Computed values

Ni3RuSi2 (Pmc21)
functional: r2SCAN
rigidity modulus: 85 GPa
Young modulus: 228 GPa

SrGa4Se7 (Pc)
functional: HSE06
calculated minimum direct energy gap: 2.63 eV

Ga4GeSb2Te (I-42m), temperature: 300
functional: PBEsol
remark: without scattering by electrons
lattice thermal conductivity along the most conductive direction at 300 K from the Boltzmann transport equation with PBEsol: 12.07 W/mK
directionally averaged isotopically pure lattice thermal conductivity κ_lat at 300 K from the Boltzmann transport equation with the PBEsol functional: 12.02 W/mK
PBEsol lattice thermal conductivity κa at T = 300 K from the Peierls–Boltzmann equation: 12.07 W/mK
PBEsol phonon thermal conductivity in the b direction at 300 K from Boltzmann transport theory: 12.07 W/mK
c-axis lattice thermal conductivity at 300 K (BTE, PBEsol): 11.33 W/mK

AgInTeSe (I212121)
functional: strained cells' stresses (r2SCAN+rVV10)
P-wave modulus M as provided to AMSET: 65 GPa

Ruddlesden–Popper Ba3Zr2O7
functional: the Bethe-Salpeter equation (on r2SCAN's bands)
BSE-calculated electron–hole binding energy of the lowest-lying spin-singlet exciton: 0.408 eV
energy of the lowest singlet exciton relative to the lowest triplet: 5.0 meV
oscillator strength of the first bright exciton along its strongest polarization direction: 1.27 per nm³
total oscillator strength f_tot of the first bright exciton: 0.85 per nm³
E(first non-dark singlet) − E(S1): 81 meV
energy separation from S1 to the first bright excitonic state: 126 meV

VCo4Be3 (P4/mmm)
functional: r2SCAN
density: 7.04 g cm⁻³
formation energy with respect to competing phases: -20 meV per atom
cohesive energy (E_coh): 4.63 eV atom⁻¹
N(EF): 0.27 per eV per atom

RbBiS2 (R-3m)
functional: perturbation theory (r2SCAN)
high-frequency dielectric constant ε∞ used in the AMSET calculation: 6.9

K3BaNb4O12 (Im-3m)
functional: r2SCAN
mean atomic volume: 13 Å^3/atom

orthorhombic germanium selenide
functional: r2SCAN
λ (r2SCAN, 0.05 holes/atom): 0.66
ω_log (r2SCAN, 0.05 holes/atom): 8.1 meV
anisotropic Tc at a doping of 0.05 holes per atom (r2SCAN): 2.6 K
SC transition temperature (r2SCAN, hole-doped, 0.05 h⁺/atom): 2.5 K

MnNi15Zn4 (P4/mmm)
functional: r2SCAN
highest magnetic moment on any atom: 3.46 μB
net magnetization: 0.56 T
Fermi-level spin polarization magnitude: 50 %
ferromagnetic stabilization energy relative to the lowest competing magnetic order: 9 meV per magnetic atom

BaCu3As2 (C2/m)
functional: r2SCAN
formation energy from the elements: -0.5 eV atom⁻¹

YAP (yttrium orthoaluminate)
functional: a photodiode's simulation (drift-diffusion, with HSE06's gap and AMSET on r2SCAN's bands)
remark: for evenly absorbed light, since the calculation absorbs none
photodiode f_3dB: 1.41 GHz
J_sat: 613.8 A/cm²

Zn2TaN3 (P31m)
functional: HSE06
calculated bandgap: 2.8 eV
experiment: Zn2TaN3 (alloy, P63mc): band gap = 2.4 eV (film, UV-Vis absorption)

Zr6CdTl (Fm-3m)
functional: r2SCAN
mean atomic volume: 22 Å^3/atom

Al2CS (I-42d)
functional: r2SCAN+rVV10
density: 2.69 g cm⁻³
formation energy with respect to competing phases: -24 meV per atom
cohesive energy (E_coh): 5.29 eV atom⁻¹

Ca5Pd6Ge6 (Im-3m)
functional: r2SCAN
r2SCAN resistivity of a square wire of width 8 nm at 300 K, including any spin-orbit correction: 51.7 micro-ohm cm
Drude relaxation time at 300 K (r2SCAN, with any spin-orbit correction): 16.4 fs
phonon-limited resistivity at 77 K from the Ziman formula (r2SCAN, including any spin-orbit correction): 3.24 micro-ohm cm
plasma frequency (r2SCAN, with any SOC correction): 3.95 eV
temperature coefficient of the phonon-limited resistivity at 300 K (r2SCAN, with any spin-orbit correction): 0.357 % per K
resistivity along the most resistive direction divided by that along the least resistive (r²SCAN, any spin-orbit correction included): 1.00